Calculated properties

We ran DFT (PBE) on Ga2AlPAs2 in P3m1, trigonal ((0001) in-plane biaxial strain of -0.5%) (remark: without LO-TO splitting) and found that its top optical phonon is 415 cm-1.
When TiTaAl6 in Cmmm, orthorhombic ((010) in-plane biaxial strain of +1.5%) is calculated with EAM (force field) (remark: doubtful: it relaxed to a cell whose proportions differ from the given one's by over 8%), the energy relative to the unstrained cell is 1.557 meV/atom and the mean in-plane stress, positive in tension is 0.978 GPa.
We ran r2SCAN+D3(BJ) on ordered InP0.4As0.6 in Imm2, orthorhombic and found that its mean electron mass is 0.03 m_e.
When La2CoHfO6 in P4/mmm is calculated with DFT (PBEsol), the density of states within about 0.2 eV of the Fermi level is 0.184 states/eV per atom, the spin polarisation near the Fermi level is -21.00 % and the largest spin moment on one atom is 0.409 μB.
When Nb4TaN5 in R-3m is calculated with DFT-LDA, the energy of formation is -1.40 eV/atom.
We ran DFT (PBEsol) on RhCoCu4Al6 in P2/m and found that its density is 5.945 g/cm³, its mean distance to the nearest neighbour is 2.480 Å, its lattice constant a is 4.888 Å, its lattice constant b is 4.703 Å, its lattice constant c is 7.024 Å and its β of the conventional cell is 91.31 °.
When In2GaAlSb4 in P3m1 (-2.4% biaxial strain in the (11-20) plane) is calculated with DFT (PBE), the volume is 32.2 Å³/atom.
When CdZnTe2 in Pmn21 (+1% biaxial strain in the (001) plane) is calculated with bond-order (force field), the energy relative to the unstrained cell is 1.657 meV/atom and the mean in-plane stress, positive in tension is 0.857 GPa.
When B6N5Sb in P-62m, hexagonal is calculated with r2SCAN+rVV10, the theoretical band gap is 0.35 eV.
In the lab, Te (P3121) at ambient pressure shows a band gap of 0.34 eV (298 K). We ran r2SCAN meta-GGA on Te in P3121 (at 4 GPa) (remark: doubtful: so small a gap may close between the k-points) and found that its theoretical band gap is 0.05 eV.
In experiments on PtS2 (P-3m1), the highest zone-centre phonon is 343 cm⁻¹ (film, Raman). When PtS2 in P-3m1 (+3% uniaxial strain along [1-100]) is calculated with r2SCAN+rVV10 (remark: doubtful: it relaxed to a cell whose proportions differ from the given one's by over 8%; without LO-TO splitting), the top optical phonon is 339 cm-1.
We ran GW (G0W0 from LDA) on cubic calcium hafnate (at 9 GPa) and found that its theoretical band gap is 5.90 eV.